Calculated properties

- KZrPBr2 [No. 187]: PET-MAD-S 1.6 (machine-learned potential) volume 31.4 Å³ per atom
- PbSb [P-6m2]: LAK DOS near EF (about ±0.2 eV) 0.592 states/eV per atom
- Li2MnF6 [P-3m1], +2% biaxial strain in the (0001) plane, other dimensions held: DFT (PBEsol) magnetization M 0.33 μ_B/atom
- AuFeOS [No. 67]: DFT (r2SCAN) magnetization M 0.00 μ_B/atom
- Sr4CrMo2O12 [No. 1]: DFT (r2SCAN) magnetization M 0.10 μ_B/atom
- K3TaO8 [No. 121], ε_biax = -1.5% in the (001) plane: DFT (r2SCAN) (remark: without LO-TO splitting) highest phonon wavenumber at q = 0 (without LO–TO splitting) 904 cm⁻¹ [lab value: unstrained K3TaO8 (I-42m): highest zone-centre phonon 833 cm⁻¹ (powder, room-temperature Raman)]
- CdV2O6 [No. 225], P = 5 GPa: HSEsol theoretical band-gap energy 0.92 eV
- Sn3SSe5 [No. 146], ε_biax = -1.5% in the (0001) plane: PBE+D3(BJ) volume 24.7 Å³ per atom
- LiTi2Mn6O13 [No. 148]: PBE+U volume 11.6 Å³ per atom
- Bi2TiAlO6 [Amm2], +1% uniaxial strain along [010]: DFT (PBEsol) DOS near EF (about ±0.2 eV) 0.367 states/eV per atom, spin polarisation near the Fermi level 41.07 %, largest local magnetic moment (spin contribution) 0.368 μ_B, strain-induced change in total energy 0.631 meV/atom, uniaxial stress σ (positive in tension) 1.914 GPa
- KNbO2S [No. 99], ε_biax = +4.5% in the (001) plane, all other strains zero: HSE06@PBE theoretical band-gap energy 3.33 eV
- GaTeCl, sheet: DFT (r2SCAN) IP 6.88 eV
- Nb2Ti6Si7Ge [Pmmm]: optB88-vdW volume 15.5 Å³ per atom
- NiRu [No. 221]: DFT (PBEsol) volume 11.9 Å³ per atom
- half-Heusler TiNiSi: DFT (PBE) reciprocal of the direction-averaged inverse hole effective mass 1.100 m_0, GH 92.77 GPa, Young's modulus (Voigt–Reuss–Hill average) 232.4 GPa, elastic tensor component C11 262.8 GPa, elastic tensor component C12 103.3 GPa
- Zn3InGaO6 [R3m]: DFT (PBEsol) volume 11.7 Å³ per atom
- MnP [No. 62]: AM05 (remark: doubtful: the cells may be in different spin or electronic states, so their differences needn't come from the stated change) DOS near EF (about ±0.2 eV) 1.044 states/eV per atom
- LiLa4VO8 [No. 65]: PBE+U volume 13.6 Å³ per atom
- ordered MnSe0.25Te0.75 [No. 25]: rev-vdW-DF2 magnetization M 0.00 μ_B/atom
- Sr2InSbO6 [No. 123]: DFT (PBEsol) B0 143 GPa
- Rb2LiRhF6 [No. 164]: PET-MAD-S 1.6 (machine-learned potential) (remark: without LO-TO splitting) highest phonon wavenumber at q = 0 (without LO–TO splitting) 564 cm⁻¹
- ordered ZnTe0.75S0.25 [No. 8], +2% uniaxial deformation along [010]: DFT (PBEsol) maximum first-shell S–neighbour separation r_max 2.466 Å, average Poisson strain -0.579 %
- ordered Sc0.6In0.4N [No. 12]: DFT (PBE) density 5.953 g/cc, average nearest-neighbor distance 2.248 Å, a-axis lattice constant 10.28 Å, lattice constant b 4.592 Å, unit cell dimension c 7.244 Å, β (conventional cell) 134.8 deg
- Pt3PdGeSi3 [No. 6]: PET-MAD-S 1.6 (machine-learned potential) GH 60.27 GPa, Young's modulus (Voigt–Reuss–Hill average) 160.3 GPa, Poisson's ratio (Hill) 0.330, polycrystalline longitudinal elastic wave velocity vl 4.552 km s⁻¹, transverse wave speed cT in a polycrystalline solid 2.294 km s⁻¹, Debye temperature ΘD from the average sound velocity 308.0 K